First-principles data

BiSbTe3 (space group C2/m) by r2SCAN0+D4 → computed VBM–CBM gap 0.97 eV
c-boron monoarsenide, (110)-oriented surface, 11.8 Å thick film by r²SCAN → ⟨dNN⟩ 2.043 angstrom, film thickness measured between the outermost atomic centers 10.49 angstrom, minimum interatomic distance 1.999 angstrom
Zr2N (space group P42/mnm), (100) surface, 5.4 Å film by r²SCAN → specific surface energy 2.40 J/m2
PtNiGe2 (space group Pmc21) by PBEsol → formation enthalpy -0.44 eV/atom
V-Al compound V2Al5 (space group #127), (100)-oriented surface, 4.5 Å thick film by PBEsol → work function φ 4.19 eV
Ru-Co-Ni compound Ru3CoNi4 (space group #10), Cu atom occupying a Ni lattice site (Cu(Ni)) (next to 4 Ni and 8 Ru), 1 of 16 replaced by r²SCAN → DOS within ~0.4 eV of EF 1.146 states/eV per atom, spin polarisation of the electronic states near the Fermi level -20.86 %, net μ_spin per cell 18.2 μB, maximum site-projected spin moment 2.106 μB
SrPdPtAs2 (strontium palladium platinum arsenide) (space group #129), (110)-oriented surface, 6.6 Å thick film by PBE → work function φ 3.92 eV
epsilon-gallium monotelluride (space group #187), isolated sheet, 1L by HSE06@PBE → computed VBM–CBM gap 2.07 eV; vs experimental value: GaTe (C2/m): band gap = 1.67 eV (nanostructure, 4 layers, room-temperature photoluminescence peak)
rock-salt sodium bromide (space group #225), Te atom occupying a Br lattice site (Te(Br)), 1 of 16 replaced by AM05 → net μ_spin per cell 1 μB, maximum site-projected spin moment 0.737 μB
B1 indium monophosphide, (001)-oriented surface, 10.9 Å thick film by LDA (VWN) → computed VBM–CBM gap 0.00 eV; vs experimental value: bulk InP (F-43m): band gap = 1.35 eV (300 K)
Zn4SeS3 (space group P-43m), Ga substituting for Zn, 1 in 16 by PBEsol → unit-cell parameter a 5.452 angstrom, average nearest-neighbor distance at the 4-coordinate dopant site 2.467 angstrom, relative change in volume per atom 1.308 %
Al2AsSb (space group P-4m2) by PBEsol → unit-cell parameter a 4.185 angstrom, c-axis length 5.919 angstrom
AlInGa4Se3S3 (space group #8) by PET-OMat-S+D3(BJ) (machine-learned potential) → cell volume per atom 23.7 Å^3/atom
KYS2 (potassium yttrium sulfide) (space group #166) by PBE0 → computed widest gap in the density of states around EF 4.064 eV, computed E_LUMO − E_HOMO 4.064 eV; vs experimental value: KYS2 (R-3m): band gap = 4.01 eV (doped, band edge in photoluminescence excitation)
ferroelectric lithium metaniobate by WC (remark: doubtful: it includes the strain energy of another functional's geometry) → formation enthalpy -2.70 eV/atom; vs experimental value: formation enthalpy = -2.782 eV/atom (rhombohedral, powder, 298 K, oxide melt solution calorimetry with thermochemical cycle)
3C-carborundum (space group #216), (110)-oriented surface, 7.7 Å thick hydrogen-passivated film by HSE06@PBE → computed direct gap Eg,dir 3.147 eV; vs experimental value: bulk SiC (3C, F-43m): smallest direct gap = 6.0 eV (298 K)
NbWReS6 (space group Cm), sheet, 1 layer by MACE-MPA-0+D3(BJ) (machine-learned potential) → formation enthalpy -0.78 eV/atom
NiCo2SiGe (space group P-6m2), (11-20) surface, 7.6 Å film by PBEsol → DOS within ~0.2 eV of EF 1.101 states/eV per atom
WMoSe3Te (space group #12), isolated sheet, 1L by HSE06@PBE → computed VBM–CBM gap 1.84 eV
dibismuth tritelluride, neutral Te vacancy defect (Vac(Te)) (3-fold site) in a sheet, 35-site supercell by PBE → computed widest gap in the density of states around EF 0.522 eV, computed E_LUMO − E_HOMO 0.522 eV
MoSi2C3 (space group #44), (010)-oriented surface, 9.7 Å thick film by PBE → specific surface energy 1.51 J/m2
Sn3S5Se (space group P3m1), neutral Sn vacancy (site 1 of 3), 36-atom cell by HSE06 → computed widest gap in the density of states around EF 1.406 eV, computed E_LUMO − E_HOMO 1.406 eV
LaAuGe (lanthanum gold germanide) (space group #186) by MACE-MPA-0 (machine-learned potential) → cell volume per atom 24.4 Å^3/atom; vs experimental value: volume = 23.45 Å³/atom (diffraction)
Bi2ScAlO6 (space group R3) by PBE (remark: doubtful: it includes the strain energy of another functional's geometry) → formation enthalpy -2.22 eV/atom